Simulation summary

* Pt₂CoRh (space group #12), (010) surface, 8.1 Å thick film: MACE-MPA-0 (machine-learned potential) surface energy 2.16 J/m2
* MgZnO2 (space group Pmc21), (010) surface, 22.4 Å film: r2SCAN+rVV10 electron affinity 3.08 eV
* ZnO (space group #136), (100) surface, 8.3 Å thick film: DFT-PBE ionization energy 5.43 eV; vs experiment: ZnO (P63mc): ionisation energy = 7.82 eV (photoemission threshold)
* Al₄PAsSb₂ (space group #160): MACE-MPA-0 (machine-learned potential) elastic constant C44 25.89 GPa, Poisson's ratio (Hill average) 0.311, Vickers hardness (empirical estimate) 4.290 GPa, longitudinal speed of sound in a polycrystal 5.278 km/s, transverse speed of sound in a polycrystal 2.764 km/s, elastic Debye temperature 312.6 K
* KCd4P3 (space group R-3m), neutral K vacancy, under -3% of biaxial strain in the (0001) plane, 32-atom cell, from the pure elements: DFT-PBEsol defect formation energy 1.91 eV
* GeSb₂Te₄ (space group #160), two-dimensional (2D) nanosheet, 1 layer thick: vdW-DF-cx (remark: doubtful) electron affinity 4.78 eV
* Ti₃SeS₂ (space group #8), (010) surface, 8.2 Å thick film: RPBE density of states within about 0.2 eV of the Fermi level 0.795 states/eV per atom
* CaCrO4 (space group I41/amd): PET-OMAD-S (machine-learned potential) volume 13.5 Å³/atom; vs experiment: volume = 13.89 Å³/atom (diffraction)